Simulation summary

When In$_{2}$O$_{3}$ (space group No. 36) (biaxially strained by -1.5% in the (001) plane) is calculated with GGA-PBEsol, the V/N is 19.0 Å3/atom. In experiments on unstrained In2O3 (R-3c), the volume is 12.61 Å³/atom (diffraction).